DFT results

r2SCAN meta-GGA run on WRu2Zn (space group Fm-3m, no. 225) finished: cell volume per atom = 14 A^3/atom
HSE06 hybrid DFT run on NbIrSi (space group F-43m, no. 216) finished: cell volume per atom = 17 A^3/atom; vs observed: NbIrSi (Pnma): volume = 14.76 Å³/atom (diffraction)
revTPSS run on Ir2Si3 (space group P-3m1, no. 164) finished: cell volume per atom = 14 A^3/atom
r2SCAN meta-GGA run on scheelite-type strontium tungstate, -0.75% [110] uniaxial strain finished: cell volume per atom = 15 A^3/atom
r2SCAN meta-GGA run on lithium peroxide (space group P-62m, no. 189), 9 GPa finished: cell volume per atom = 7 A^3/atom; vs observed: LiO (P63/mmc) at ambient pressure: volume = 8.47 Å³/atom (diffraction)
DFT (PBEsol) run on HfWSi (space group P4/nmm, no. 129) finished: cell volume per atom = 17 A^3/atom
PET-OMat-S (machine-learned potential) run on LaMnSbO6 (space group P312, no. 149) finished: cell volume per atom = 14 A^3/atom
PET-OMAD-S (machine-learned potential) run on ZrAgInSn (space group Pmmm, no. 47) finished: cell volume per atom = 20 A^3/atom
WC run on ZnHfO3 (space group R-3, no. 148) finished: cell volume per atom = 11 A^3/atom
SevenNet-0 (machine-learned potential) run on NaMgAsO4 (space group I-4) finished: cell volume per atom = 16 A^3/atom
SevenNet-l3i5 (machine-learned potential) run on BaAg2TiF8 (space group P2/m) finished: cell volume per atom = 17 A^3/atom
LDA+SOC run on 3R-MoS2 (space group R3m) finished: cell volume per atom = 17 A^3/atom; vs observed: volume = 17.61 Å³/atom (diffraction)